r²SCAN+rVV10 run on BaC₅Ga₄ [P1̄, no. 2] finished: V/N = 15.9 A^3/atom
r²SCAN run on Se₄Sr₂Zr [P2/c, no. 13] finished: E_form = -2.00 eV per atom
r²SCAN+U+rVV10 run on NdNi₂O₆Sb [P6₃/m, no. 176] (remark: 4f moments left out) finished: maximum local magnetic moment = 1.69 μB, μ_0M_s = 0.00 T, energetic preference for ferromagnetism over the lowest-lying alternative ordering = -6 meV per magnetic atom
r²SCAN+U run on Co₂GeO₆Sr [P6₃/m, no. 176] finished: V/N = 12.2 A^3/atom
r²SCAN+rVV10 run on Cu₄SnTe₄ [P1̄, no. 2] finished: V/N = 25.3 A^3/atom
r²SCAN run on CrB-type nickel monoboride finished: magnetic moment = 0.00 Bohr magnetons per atom
r²SCAN+U run on CrCuFeO₃ [P1̄, no. 2] (remark: the magnetic order is undecided) finished: maximum local magnetic moment = 3.93 μB, μ_0M_s = 0.00 T, unsigned degree of spin polarisation at E_F = 0.00 %, energetic preference for ferromagnetism over the lowest-lying alternative ordering = -104 meV per magnetic atom
r²SCAN run on As₂O₅PtSr [Pnma, no. 62] finished: E_form = -1.70 eV per atom
r²SCAN run on Al₂CuN₄P [Pc, no. 7], (010) surface plane finished: ionization potential = 4.33 eV
vdW-DF3-opt2 run on beta-stannous selenide [Cmcm, no. 63] finished: V/N = 26.6 A^3/atom; vs experiment: SnSe (Fm-3m): volume = 27.27 Å³/atom (diffraction)
r²SCAN+rVV10 run on La₂Te₅V [Pm, no. 6] finished: calculated energy band gap = 0.00 eV
r²SCAN+rVV10 run on As₅InPt₃ [P2₁/c, no. 14] finished: magnetic moment = 0.00 Bohr magnetons per atom
r²SCAN run on Ga₄N₅Sc [P3m1, no. 156] (remark: the magnetic order is undecided) finished: maximum local magnetic moment = 0.17 μB, μ_0M_s = 0.00 T, unsigned degree of spin polarisation at E_F = 0.00 %, energetic preference for ferromagnetism over the lowest-lying alternative ordering = -2 meV per magnetic atom
r²SCAN run on Mo2Re2H3 [P3m1], (0001) surface finished: surface energy per unit area = 0.66 J/m²
r²SCAN+U run on manganous oxide [R3̄m, no. 166] finished: G-modulus = 48 GPa, modulus of elasticity = 131 GPa; vs experiment: MnO (cubic, Fm-3m): Young's modulus = 173 GPa (polycrystal, 293 K, isotropic average from single-crystal data); MnO (rock salt, Fm-3m): shear modulus = 69 GPa (280 K, Hill average of single-crystal constants, pulse ultrasonics)
r²SCAN+U, by a search for non-collinear orders run on Mn₅O₈Zn₃ [R3̄m, no. 166] finished: net magnetisation with non-collinear spins allowed = 0.00 μB per formula unit
r²SCAN+U run on Ni3IrO5 [C2/c] finished: volumetric mass density = 8.12 g/cc, energy above the convex hull of competing phases = 184 meV atom⁻¹, DOS(E_F) = 0.26 per eV per atom
r²SCAN run on MnFeGe2 [Pmn21] finished: magnetic moment = 1.20 Bohr magnetons per atom
r²SCAN run on post-aragonite barium carbonate finished: E_form = -2.40 eV per atom; vs experiment: BaCO3 (witherite, Pnma): formation enthalpy = -1219 kJ/mol (298 K)
r²SCAN run on SrCaAu2As2 [Imm2] finished: G-modulus = 23 GPa, modulus of elasticity = 63 GPa
r²SCAN run on W2Fe21B6 [Fm-3m] finished: magnetic moment = 1.60 Bohr magnetons per atom
r²SCAN run on AlLa₄LiO₁₀Ti [Cmc2₁, no. 36], (171) surface plane finished: surface energy per unit area = 1.07 J/m²
GGA-PBEsol run on CFe₂SiY [Cmcm, no. 63] finished: volumetric mass density = 6.29 g/cc, DOS(E_F) = 0.78 per eV per atom
r²SCAN+rVV10 run on Al₄Bi₄Sc [Pm, no. 6], spin polarization neglected finished: E_form = -0.17 eV per atom
r²SCAN+U run on Y₃Fe₅O₁₂ garnet finished: magnetic moment = 0.25 Bohr magnetons per atom; vs experiment: saturation moment per atom = 0.248 μB (garnet, 0 K)
r²SCAN+rVV10 run on Cd2Ga3P3Se2 [P21] finished: E_form = -0.56 eV per atom
r²SCAN+U run on NdMn3V4O12 [Im-3] finished: compression modulus = 216 GPa
r²SCAN run on AlCFe₂Th [Cmcm, no. 63] finished: maximum local magnetic moment = 2.25 μB, μ_0M_s = 0.00 T, unsigned degree of spin polarisation at E_F = 0.00 %, energetic preference for ferromagnetism over the lowest-lying alternative ordering = -113 meV per magnetic atom
r²SCAN run on C₂TiW [P6₃/mmc, no. 194] finished: E_form = -0.59 eV per atom
the RPA on a reaction (on r²SCAN's orbitals, with some energies from r²SCAN) run on Cu2CrVO4 [P2/m], reaction: anode_Li (remark: from its rivals) finished: V_avg (RPA, vs. Li, lower cutoff 0.05 V) = 1.14 V
r²SCAN run on Cu₂Si₅ [R3̄m, no. 166], spin polarization neglected finished: E_form = 0.03 eV per atom
GGA-PBEsol run on MnRu₂Si₂Ti [P3̄m1, no. 164], (101̄2) surface plane, spin polarization neglected finished: WF = 4.22 eV